{"compound": "HfNi2Si2", "space_group": "I4/mmm", "system": "under -1.6% of biaxial strain in the (001) plane", "method": "GGA-PBE", "density of states within about 0.4 eV of the Fermi level [states/eV per atom]": 0.547}
{"compound": "Ge2MoSiO6", "system": "nanosheet", "method": "rVV10", "magnetic moment [μB/atom]": 0.20}
{"compound": "Pt2Ni2SiGe3", "space_group": "#107", "method": "GGA-PBEsol", "formation energy [eV/atom]": -0.37}
{"compound": "BiSbSeTe2", "space_group": "#1", "system": "neutral Bi-site vacancy (VBi) (next to 2 Se and 4 Te), 30-atom cell, from the pure elements", "method": "PBE+D3", "remark": "doubtful: it includes the strain energy of another functional's geometry", "formation energy [eV]": 2.00}
{"compound": "CuPt-ordered InP0.5As0.5 (11-20) surface", "space_group": "#160", "system": "4.2 Å film", "method": "GGA-PBEsol", "electron affinity [eV]": 3.65}
{"compound": "ordered Ba0.5Ca0.5F2", "space_group": "#166", "system": "Lu replacing Ba (LuBa), 1 in 4", "method": "GGA-PBE", "lattice constant a [Å]": 4.077, "lattice constant c [Å]": 20.70, "mean distance from the doped site to its 8 nearest neighbours [Å]": 2.357, "change in volume per atom [%]": -4.270}
{"compound": "A-type Y2O3 (0001) surface", "space_group": "#164", "system": "5.8 Å film", "method": "optB88-vdW", "calculated smallest direct gap [eV]": 4.194, "expt.": "bulk Y2O3 (Ia-3): band gap = 5.8 eV"}
{"compound": "Sn4Si3GeO16", "space_group": "#44", "system": "neutral Sn-site vacancy (VSn) (site 3 of 4), 24-atom cell", "method": "GGA-PBE", "net spin moment of the cell [μB]": 3.969, "largest spin moment on one atom [μB]": 0.475}
{"compound": "3R-WS2", "space_group": "#160", "method": "PBE+D3(BJ)", "hole mass (harmonic mean over directions) [m_e]": 0.624, "expt.": "WS2 (single layer, P63/mmc): hole mass = 0.4 m_e (monolayer, film, 110 K, ARPES)"}
{"compound": "wurtzite ZnO", "space_group": "P63mc", "system": "(10-10) surface, 11.2 Å film", "method": "DFT-LDA", "electron affinity [eV]": 5.36, "expt.": "electron affinity = 4.6 eV (single crystal, (10-10) face, sputtered and annealed, extrapolated to time zero after annealing, ARUPS)"}
{"compound": "CoAgAl", "space_group": "#156", "method": "GGA-PBEsol", "density of states within about 0.2 eV of the Fermi level [states/eV per atom]": 0.797, "mean Fermi velocity [10⁵ m/s]": 2.954, "spin polarisation near the Fermi level [%]": -50.60, "largest spin moment on one atom [μB]": 1.145}
{"compound": "Na4CrSO8", "space_group": "#38", "method": "LDA+U", "hole mass (harmonic mean over directions) [m_e]": 3.253, "energy of mixing from Na2CrO4 and Na2SO4 in the Cmcm structure [meV/atom]": 2.478}
{"compound": "YSb", "system": "(001) film, about 9 Å thick, with La for the outermost Y", "method": "GGA-PBE", "work function [eV]": 3.39}
{"compound": "Pd5AlI2", "system": "S replacing I (SI) in a sheet, 1 in 8", "method": "GGA-PBEsol", "lattice constant a [Å]": 3.997, "height between the outermost atoms [Å]": 7.290, "mean distance from the doped site to its 4 nearest neighbours [Å]": 2.345, "change in area per atom [%]": -1.432}
{"compound": "ordered W0.875Mo0.125", "space_group": "#115", "method": "GGA-PBEsol", "density of states within about 0.4 eV of the Fermi level [states/eV per atom]": 0.469}
{"compound": "ordered Hf0.5Ti0.5Si", "space_group": "#26", "method": "PW91", "density of states within about 0.2 eV of the Fermi level [states/eV per atom]": 0.268}